compound & symmetry & system & experimental value & theory & remark & atomic volume [Å³ per atom] \\
\hline
CrAuZn2 & P4/mmm & - & - & DFT (PBEsol) & not the ground state & 14.6 \\
TiZrCN & R3m, No. 160 & - & - & DFT (r2SCAN) & - & 11.2 \\
orthorhombic Mo2C & - & at 2.5 gigapascals & - & DFT (PBE) & - & 12.5 \\
rock-salt HfN & Fm-3m & - & volume = 11.53 Å³/atom (diffraction) & SCAN & - & 11.4 \\
WAg & Pm-3m, No. 221 & at 2 gigapascals & - & rev-vdW-DF2 & - & 16.4 \\
2H-WSe2 & - & (0001) biaxial strain, ε = +2% & unstrained WSe2 (P63/mmc): volume = 20.26 Å³/atom (diffraction) & GFN1-xTB (tight binding) & - & 19.5 \\
β-Co & - & - & volume = 11.13 Å³/atom (291 K, diffraction) & PET-OMat-S (machine-learned potential) & - & 10.9 \\
Ni3Au & Imm2, No. 44 & (010) biaxial strain, ε = +0.5% & - & EAM (force field) & - & 12.6 \\
CsGaOSe & Pmm2, No. 25 & at 2 gigapascals & - & DFT (PBE) & - & 25.4 \\
Ge3SiO8 & P2 & - & - & DFT (PBE) & - & 9.1 \\
Mg2CdZnO4 & P4/mmm & -1.5% biaxial strain in the (100) plane & - & DFT (PBE) & - & 10.9 \\
Sc2InGaSe6 & P-6m2 & - & - & MACE-MPA-0 (machine-learned potential) & - & 26.2 \\
ScInN2 & R-3m, No. 166 & (0001) biaxial strain, ε = -2% & - & PET-OMAD-S (machine-learned potential) & - & 11.5 \\
GaAl2AsSb2 & Imm2, No. 44 & at 4.5 gigapascals & - & DFT (r2SCAN) & - & 25.4 \\
Ti3Nb2C2N3 & R3m & +1.5% biaxial strain in the (0001) plane & - & MACE-MPA-0 (machine-learned potential) & - & 10.5 \\
Hf2W3N5 & P-6m2, No. 187 & - & - & PET-OMat-S (machine-learned potential) & - & 10.9 \\
MgZnO2 & P-3m1, No. 164 & -2.4% strain applied along the [11-20] axis & - & PET-MAD-S 1.6 (machine-learned potential) & - & 9.4 \\
WS2 & P63/mmc, No. 194 & (0001) biaxial strain, ε = +1% & unstrained WS2 (P63/mmc): volume = 17.68 Å³/atom (diffraction) & vdW-DF-cx & - & 18.0 \\
HfZr2Ti2N5 & I4/mmm, No. 139 & - & - & SevenNet-0 (machine-learned potential) & - & 11.2 \\
WAs2 & P6222, No. 180 & - & - & DFT (LDA) & - & 15.7 \\
rock-salt NaBr & Fm-3m & at 3 GPa & NaBr (Fm-3m) at ambient pressure: volume = 26.65 Å³/atom (305 K, diffraction) & DFT (r2SCAN) & - & 23.5 \\
In4AlN3As2 & R3m, No. 160 & - & - & DFT (PBE) & - & 19.5 \\
Ni2PI & Cm, No. 8 & (001) biaxial strain, ε = +3.6% & - & DFT (PBE) & - & 19.0 \\
Li2AgSn & F-43m & - & volume = 17.58 Å³/atom (diffraction) & PET-OMat-S (machine-learned potential) & - & 17.9 \\
Hf2ZrS6 & R-3, No. 148 & (0001) biaxial strain, ε = +0.75% & - & PBE+D3(BJ) & - & 21.9 \\
Ba3ZrTi2O9 & Cmm2, No. 35 & - & - & DFT (r2SCAN) & - & 13.7 \\
Sn4Ge9Si3 & Cm, No. 8 & - & - & DFT (PBE) & - & 26.0 \\
In4Se3S & P-3m1, No. 164 & P-3m1-ordered, unlike-pair fraction 0% & - & PET-OMAD-S+D3(BJ) (machine-learned potential) & - & 26.8 \\
NbW3CrN5 & P3m1, No. 156 & - & - & PET-OMat-S (machine-learned potential) & - & 10.2 \\
fluorite-type SnO2 & - & - & SnO2 (P42/mnm): volume = 11.97 Å³/atom (diffraction) & MACE-MPA-0 (machine-learned potential) & - & 11.0 \\
wurtzite InAs & P63mc, No. 186 & - & InAs (F-43m): volume = 27.79 Å³/atom (diffraction) & DFT (PBE) & - & 29.6 \\
TiSi3C4 & P3m1, No. 156 & - & - & DFT (PBEsol) & - & 11.0 \\